Calculations on MgZn4Se3Te2 in Cm (+2% biaxial strain in the (001) plane, other dimensions held) with r2SCAN yield a calculated direct band gap of 1.646 eV. With HSE06, we obtain for β-Cu2HgI4 a calculated direct band gap of 1.949 eV. In experiments on Cu2HgI4 (I-42m), the band gap is 1.96 eV (film, optical measurement). Calculations on tetragonal rutile SnO2 (-1.2% biaxial strain in the (100) plane) with r2SCAN0 yield a calculated direct band gap of 4.530 eV, an E_strain of 3.419 meV per atom and an average of the two in-plane principal stresses (tension taken as positive) of -3.898 GPa. Experiment gives unstrained SnO2 (P42/mnm) a band gap of 3.6 eV (bulk). With TASK, we obtain for CdHfO3 in R-3 a calculated direct band gap of 4.848 eV. Calculations on SrBePH in P3m1 (on the lattice of CaBePH) with LDA yield a calculated direct band gap of 2.235 eV. Calculations on LiNaCl2 in I-42d with HSE06 yield a calculated direct band gap of 6.577 eV. With EV93, we obtain for BaSrIn4O8 in P-31m a calculated direct band gap of 1.775 eV. With DD-RSH-CAM, we obtain for ZnO in P3m1 a calculated direct band gap of 3.856 eV. In the lab, ZnO (wurtzite, P63mc) shows a band gap of 3.2 eV. With PBEsol0, we obtain for Ca6ZrSe8 in Fm-3m (at 1 GPa) a calculated direct band gap of 3.092 eV. With LDA, we obtain for GaAl4P2As3 in I-4m2 (+0.75% uniaxial strain along [110]) a calculated direct band gap of 1.438 eV. With r2SCAN+D3(BJ), we obtain for HfPtS4 in P-3m1 (on the lattice of HfZrS4) a calculated direct band gap of 1.713 eV. With HSE06, we obtain for 2H-YCuO2 in P63/mmc (at 5 GPa) a calculated direct band gap of 4.227 eV.